Simulation summary

| Formula | Space group | Case | Theory | Remark | Result | measured |
|---|---|---|---|---|---|---|
| PdIn | P6/mmm | - | HSEsol | - | volume 19.7 Å³ per atom | - |
| CuNb₂S₅O | P1 | +4.5% uniaxial strain along [010] | HSE12s | - | computed band gap 0.00 eV | - |
| BaCo₂Sn₂ | I4/mmm | on the lattice of BaIr2Sn2 | SevenNet-l3i5 (machine-learned potential) | without LO-TO splitting | top optical phonon 176 cm⁻¹ | - |
| TaNbMn | Imma | - | r2SCAN | without LO-TO splitting | top optical phonon 354 cm⁻¹ | - |
| FeNi₂Te₄ | C2/m | at 10 GPa | N12 | doubtful: the average over energy may be far from the value at the Fermi level itself, and can even change the other way | density of states within about 0.2 eV of the Fermi level 0.709 states/eV per atom | - |
| SrVO₂ | C2/m | - | PBEsol | doubtful: the gap is so narrow that the bands may be inverted | mean electron mass 0.58 electron masses | - |
| BaAs₂Te₄ | R3̄m | - | SCAN | - | hole mass (harmonic mean over directions) 0.294 m_e | - |
| LiZrIn₆ | P4/mmm | - | optB88-vdW | doubtful: it includes the strain energy of another functional's geometry | energy of formation -0.14 eV per atom | - |
| CoIrGe2 | Pmn21 | - | HSE06 | doubtful: it relaxed to a cell whose proportions differ from the given one's by over 8% | lowest optical phonon at the zone centre (negative if imaginary) 85.14 cm⁻¹ | - |
| Te₂P₂S | R3̄m | - | BEEF-vdW | - | lowest optical phonon at the zone centre (negative if imaginary) -67.69 cm⁻¹ | - |
| GaVO4 | Cmcm | - | LDA | - | hole mass (harmonic mean over directions) 1.703 m_e | - |
| Ca₂V₂O₇ | P1̄ | - | r2SCAN | - | lattice constant a 6.662 Å; lattice constant b 6.944 Å; lattice constant c 7.024 Å; density 3.377 g/cm³; mean distance to the nearest neighbour 1.819 Å; shortest distance from V to its first shell of neighbours 1.654 Å | a = 6.668, b = 6.923, c = 7.018 Å (powder XRD, on the paper's own axes) |
| epsilon-FeSi | P213 | +3% biaxial strain in the (001) plane | r2SCAN | - | volume 11.1 Å³ per atom | - |
| Hf₂ZrIr₆Pt₃ | C2/m | - | PBEsol | - | bulk modulus 290 GPa | - |
| Sn₃TeSe₈ | R3̄m | +2.25% shear strain between [11-20] and [0001] | r2SCAN+D3(BJ) | - | computed band gap 0.00 eV | - |
| Fr₂RhF₅ | P4/mmm | - | LDA | - | net moment 0.02 μB per atom | - |